Computed values

Ge2SiN4 (Cc) | PBE0@PBE | theoretical minimum vertical band gap 4.801 eV
wurtzite BN | GW (G₀W₀@LDA) | theoretical minimum vertical band gap 10.20 eV [experiment: BN (hexagonal layered, P63/mmc): smallest direct gap = 6.36 eV (film, 300 K, photocurrent excitation spectroscopy)]
alpha-NaAlO2, -1.2% biaxial strain in the (0001) plane | HSE06@PBE | theoretical minimum vertical band gap 6.597 eV
ZrSi2N4 (I-42d, #122) | PBE | theoretical minimum vertical band gap 3.182 eV